| compound | space group | case | theory | remark | result | experiment |
|---|---|---|---|---|---|---|
| InGa₅Sb₆ | P4̄m2, No. 115 | - | PET-MAD-S 1.6 (machine-learned potential) | - | E_form -0.23 eV/atom | - |
| Cs₂CaZn₂Se₃S | Cm, No. 8 | using the Cs₂SrZn₂Se₃S cell parameters | DFT-r2SCAN | without LO-TO splitting | highest Γ-point phonon frequency 241 cm⁻¹ | - |
| TiIrPtNi | Pmmm, No. 47 | - | MACE-MPA-0 (machine-learned potential) | without LO-TO splitting | highest Γ-point phonon frequency 229 cm⁻¹ | - |
| HfPd₅ | Cmmm, No. 65 | - | HSE12s | - | calculated band gap E_g 0.00 eV | - |
| TiSiC₂ | P4̄m2, No. 115 | P = 15 GPa | DFT-PBEsol | - | lowest ω_opt(Γ) (< 0 if imaginary) 245.8 cm⁻¹ | - |
| lanthanum yttrium oxide | C2/m, No. 12 | - | r2SCAN+rVV10 | - | volume per atom 14.9 Å³ per atom | - |
| ScMo₂B₆ | P6/mmm, No. 191 | - | LAK | - | E_form -0.55 eV/atom | - |
| Zr₃Se₄Te₂ | P3̄m1, No. 164 | - | rVV10 | - | volume per atom 27.9 Å³ per atom | - |
| TaNb | P2₁/m, No. 11 | - | PET-OMat-S (machine-learned potential) | - | E_form 0.00 eV/atom | - |
| Ti₁₀CdIn | C2/m, No. 12 | -2% uniaxial strain parallel to [100] | r2SCAN+rVV10 | - | volume per atom 17.5 Å³ per atom | - |
| SrRu₂P₂ | I4/mmm, No. 139 | - | PET-OMAD-S (machine-learned potential) | - | incompressibility 88 GPa | - |
| AgInI₄ | I4̄, No. 82 | - | PBEsol+D3 | - | electron band mass 0.33 m_e | - |
| Sc₂Pd₂Zn | Immm, No. 71 | - | DFT-PBEsol | - | longitudinal acoustic velocity (polycrystalline average) 4.879 km/s; polycrystalline shear wave velocity 2.290 km/s; θ_D from elastic constants 295.1 K | - |
| CsRbO₂ | C222₁, No. 20 | - | DFT-r2SCAN | - | mean high-frequency relative permittivity 2.831; zero-frequency electronic refractive index (directional average) 1.683 | - |
| aluminum monoxycarbide | R3̄m, No. 166 | - | DFT-HSE06 | - | calculated direct band gap 1.764 eV | - |
| HgIn2Te3Se | Cm | - | DFT-PBEsol | - | incompressibility 29 GPa | - |
| HfPtPdAg | I4̄m2, No. 119 | - | PBEsol+DMFT | - | largest local d moment surviving at long times in the paramagnet 0.019 μ_B; maximum short-time (τ = 0) d-shell moment 0.761 μ_B; effective mass enhancement 1.004 | - |
| SrCu | R3̄m, No. 166 | -2% uniaxial strain parallel to [0001] | MN12-L | - | calculated band gap E_g 0.00 eV | - |
| PdAuZn | I4mm | - | DFT-PBEsol | - | volume per atom 14.9 Å³ per atom | - |
| NaLi₂ScP₂ | P3̄m1, No. 164 | - | PBEsol+SOC | doubtful: the gap is so narrow that the bands may be inverted | reciprocal of the direction-averaged inverse hole effective mass 0.311 m_e | - |
| Fe₄BiAs | Imma, No. 74 | - | PBEsol+SOC | - | DOS within ~0.4 eV of E_F 0.771 states/eV per atom; largest atomic spin magnetic moment 2.714 μ_B; maximum on-site orbital magnetic moment (absolute value) 0.091 μ_B | - |
| HfZrNi₄Al₂ | P6̄m2, No. 187 | - | DFT-PBEsol | - | volume per atom 14.1 Å³ per atom | - |
| MnP-type palladium monosilicide | - | (001) plane strained biaxially by -2% | DFT-r2SCAN | - | a 5.458 Å; b lattice parameter 3.385 Å; c lattice constant 6.270 Å; crystal density 7.713 g/cm³; mean nearest-neighbour (NN) spacing 2.425 Å; shortest Si–X distance (X in the first shell) 2.425 Å | PdSi (Pnma): a = 5.599, b = 3.381, c = 6.133 Å (diffraction, on the paper's own axes); unstrained PdSi (Pnma): density = 7.69 g/cm³ |
| TiGaSi | Cmcm | +1.2% biaxial strain in the (001) plane | DFT-HSE06 | - | calculated band gap E_g 0.00 eV | - |
| BaAgSn | P6̄m2, No. 187 | - | DFT-PBEsol | - | elastic constant C33 29.14 GPa; elastic constant C44 24.43 GPa; Poisson's ratio (Voigt–Reuss–Hill average) 0.276; longitudinal acoustic velocity (polycrystalline average) 3.045 km/s; polycrystalline shear wave velocity 1.694 km/s; θ_D from elastic constants 181.4 K | - |
| BaPdZn2 | R-3m | - | DFT-PBEsol | - | E_form -0.41 eV/atom | - |
| WMo2Mn | F-43m | - | vdW-DF3-opt2 | without LO-TO splitting | highest Γ-point phonon frequency 244 cm⁻¹ | - |
| wurtzite beryllium telluride | P6₃mc, No. 186 | P = 4 GPa | DFT-PBEsol | - | volume per atom 20.8 Å³ per atom | - |
| Hf3ZrO8 | P1 | - | DFT-r2SCAN | doubtful | reciprocal of the direction-averaged inverse hole effective mass 2.697 m_e | - |
| HSbS2 | C2/m | - | HSE06+D3(BJ) | - | E_form -0.30 eV/atom | - |
| Pd₃PtSn₄ | Pm, No. 6 | - | DFT-HSE06 | - | volume per atom 19.3 Å³ per atom | - |
| AgCuSb | F4̄3m, No. 216 | (001) plane strained biaxially by -3% | DFT-PBEsol | - | DOS within ~0.2 eV of E_F 0.332 states/eV per atom; mean magnitude of the group velocity on the Fermi surface 9.815 10⁵ m/s; mean biaxial stress (tension positive) -2.791 GPa | - |